Compound	Symmetry	Case	Functional	Remark	Result	experiment
MoReS2Te2	Imm2, no. 44	Br incorporated on the Te sublattice (Br_Te) (next to 1 Mo and 2 Re), substituted fraction x = 1/8	DFT-r2SCAN	-	cell length a 6.962 Å; b lattice parameter 7.371 Å; length of lattice vector c 10.31 Å; average bond length at the dopant site (3 nearest neighbors) 2.796 Å; volume change per atom -0.646 %	-
Al2CuTi	Pmn2_1, no. 31	(100) surface, 6.2 Å thick layer	DFT (LDA)	-	surface energy 1.8 J m-2	-
AlAsPdTi	Pmn2_1, no. 31	-	DFT-PBE	-	D(E) averaged from about 0.4 eV below to about 0.4 eV above E_F 0.735 states/eV per atom	-
Al4P3As	R3m	(11-20) surface, 3.9 Å film	DFT-PBEsol	-	surface energy 0.8 J m-2	-
TaCu	R-3m	neutral H interstitial, 32-atom cell	DFT-PBE	-	greatest distance moved by any host atom 0.158 Å	-
S5Se	C2, no. 5	-	PBE+D3(BJ)	-	formation enthalpy -0.1 eV per atom	-
Al3Ni2Ti	P-3m1, no. 164	(10-10) surface, 4.8 Å thick layer	DFT-PBE	-	electron work function 4.4 eV	-
TiSi	Fm-3m	(110) surface, 7.1 Å film	DFT-PBE	-	D(E) averaged from about 0.2 eV below to about 0.2 eV above E_F 0.896 states/eV per atom	-
NbO8TaY2	P1, no. 1	-	r2SCAN+rVV10	-	electron band mass 1.47 m_0	-
wurtzite indium nitride	-	(10-10) surface, 12.3 Å thick layer	PBE+D3	-	surface energy 1.4 J m-2	-
chalcopyrite copper gallium diselenide	-	(110) surface, 7.9 Å thick layer	vdW-DF2	-	ionization potential (IP) 5.3 eV	-
Ga3ScAl2N6	P31m	-	MACE-MPA-0+D3(BJ) (machine-learned potential)	-	elastic stiffness coefficient c44 80.86 GPa; Poisson's ratio (Voigt–Reuss–Hill average) 0.275	-
H2CdO2	-	sheet	DFT (LDA)	-	ionization potential (IP) 4.4 eV	-
IrRu	R-3m, no. 166	(11-20) surface, 4.1 Å thick layer	PET-OMAD-S (machine-learned potential)	-	surface energy 3.2 J m-2	-
LiH (lithium hydride)	Fm-3m, no. 225	(110) surface, 4.2 Å thick layer	HSE03	-	ionization potential (IP) 4.5 eV	-
ZnO (zinc oxide)	P4_2/mnm, no. 136	(100) surface, 11.1 Å thick layer	WC	doubtful: it includes the strain energy of another functional's geometry	surface energy 0.8 J m-2	-
Al2As3Ga3Sb2	R3m, no. 160	-	PET-OMat-S (machine-learned potential)	-	B_0 54 GPa	-
AuO2Rb3	R-3c, no. 167	neutral O-site vacancy (V_O), 24 atoms per supercell	DFT-PBE	-	avg. 1NN radial relaxation around the defect (+ outward, − inward) -1.166 Å; greatest distance moved by any host atom 1.166 Å	-
N3Ti2Zr	I4/mmm, no. 139	neutral H interstitial (H_i), relative to the pure elements, supercell of 30 atoms	DFT-PBE	doubtful: it includes the strain energy of another functional's geometry	energy of formation 2.0 eV	-
ordered PbS0.5Se0.5	P4mm, no. 99	Al incorporated on the Pb sublattice (Al_Pb) (next to 2 S and 4 Se), substituted fraction x = 1/16	DFT-PBEsol	-	ΔE_sub 0.4 eV	-
Mo2NbW2	I4mm, no. 107	neutral W-site vacancy (V_W) (14-fold site), relative to the pure elements, supercell of 25 atoms	DFT (LDA)	doubtful: it includes the strain energy of another functional's geometry	energy of formation 3.9 eV	-
ordered Ta0.5Nb0.5C	P-6m2, no. 187	(11-20) surface, 3.7 Å thick layer	PBE+SOC	doubtful: the k-mesh, or the interpolation on it, may be too coarse	electron work function 3.9 eV	-
CGe4PbSi3Sn	Cm, no. 8	-	DFT-r2SCAN	-	formation enthalpy 0.3 eV per atom	-
Ge2S5Sc2	P-3m1, no. 164	-	DFT-r2SCAN	doubtful: it includes the strain energy of another functional's geometry	formation enthalpy -1.2 eV per atom	-
LiS2Sc	R-3m, no. 166	P incorporated on the S sublattice (P_S), substituted fraction x = 1/14	MACE-MPA-0 (machine-learned potential)	-	ΔE_sub 2.3 eV	-
ordered CdSe0.5Te0.5	P3m1, no. 156	(11-20) surface, 8.9 Å thick layer	DFT-PBE	doubtful: it includes the strain energy of another functional's geometry	surface energy 0.2 J m-2	-
Sr3AsBr3	Pm-3m	neutral Br antisite on the As site, 28-atom host supercell	HSEsol	doubtful	net magnetic moment of the simulation cell (spin only) 0.248 Bohr magnetons; largest local magnetic moment (spin contribution) 0.006 Bohr magnetons	-
Ti2NbCN2	Imm2	P substituting for N (site 2 of 2), 25% P	DFT-r2SCAN	-	cell length a 3.145 Å; b lattice parameter 4.493 Å; length of lattice vector c 9.531 Å; average bond length at the dopant site (6 nearest neighbors) 2.421 Å; volume change per atom 10.43 %	-
CrB-type CaSi	Cmcm	(001) surface, 15.6 Å film	DFT-PBE	-	computed bandgap 0.0 eV	-
BaSi2 (barium disilicide)	P6/mmm, no. 191	(11-20) surface, 4.1 Å thick layer	DFT-PBEsol	-	electron work function 3.3 eV	-
FeB-type NiY	-	-	DFT-PBE	-	cell volume per atom 20 Å3/atom	volume = 20.34 Å³/atom (diffraction)
LaNbO8ScTa	C2, no. 5	-	DFT-PBEsol	doubtful: it includes the strain energy of another functional's geometry	mixing energy relative to LaScNb2O8 and LaScTa2O8 in the C2 structure 0.536 meV atom⁻¹	-